[PET-MAD-S 1.6 (machine-learned potential)] hexagonal NbSi2: V/N = 14 Å³ per atom; vs lab value: volume 14.60 Å³/atom (diffraction)